DFT results

| Formula | Symmetry | Case | Theory | Remark | Mean atomic volume [Å³/atom] | measured |
|---|---|---|---|---|---|---|
| K3F2Br | Immm | +4.5% [100] uniaxial strain | r²SCAN | - | 25.7 | - |
| Zr3SiSe | Cmcm | (001)-plane biaxial strain: +2.4% | HSE06 | - | 21.1 | - |
| magnesium dibromide | P63mc | - | r2SCAN+D3(BJ) | - | 26.4 | - |
| In3Ga2P4Sb | R3m | (0001)-plane biaxial strain: +0.8% | r²SCAN | - | 25.5 | - |
| ZrAs2O6F2 | P-3m1 | - | r2SCAN+D3(BJ) | - | 14.8 | - |
| AgHgPS4 | Pc | - | r²SCAN | - | 22.3 | - |
| SrLaAuSTe2 | Cmcm | (001)-plane biaxial strain: -0.8% | r2SCAN+rVV10 | - | 28.5 | - |
| InGa3Al4Sb8 | R3m | - | r²SCAN | - | 29.9 | - |
| zirconium(IV) selenide | R3m | - | rVV10 | - | 25.9 | - |
| LaSc5N6 | P-3m1 | - | r2SCAN+SOC | - | 12.4 | - |
| Pt4Cu | I4/mmm | - | MACE-MPA-0 (machine-learned potential) | - | 15.0 | - |
| NiFe3 | Pmmm | - | PBEsol | doubtful | 10.4 | - |
| InGa2Al2As5 | I-4m2 | - | SevenNet-0 (machine-learned potential) | - | 24.7 | - |
| AuIn | P63/mmc | - | LDA | - | 21.3 | - |
| GeSi2 | Imma | under 4 GPa | GFN1-xTB (tight binding) | - | 21.7 | - |
| Y4AlGa3O12 | P-1 | - | HISS | - | 10.6 | - |
| Sr3CoO6 | C2/m | - | r2SCAN+rVV10 | - | 13.6 | - |
| InAlNSb | R3m | - | PBEsol | - | 19.4 | - |
| ThCr2Si2-type LaCo2Si2 | I4/mmm | - | WC | - | 15.7 | volume 16.27 Å³/atom (diffraction) |
| NaAgGa2O4 | R-3m | superlattice period 2 + 2 | MACE-MPA-0 (machine-learned potential) | - | 12.6 | - |
| Nb3CO2 | Amm2 | - | PBEsol | - | 11.6 | - |
| hexagonal WC | P-6m2 | +3% biaxial strain in the (11-20) plane | r²SCAN | - | 10.9 | unstrained WC (P-6m2): volume 10.38 Å³/atom (300 K, diffraction) |
| Cs3La3S3Te2Se | Cm | - | HISS | - | 36.5 | - |
| Tl2H2I3Br | Fmm2 | (001)-plane biaxial strain: -0.5% | HSE06 | - | 34.0 | - |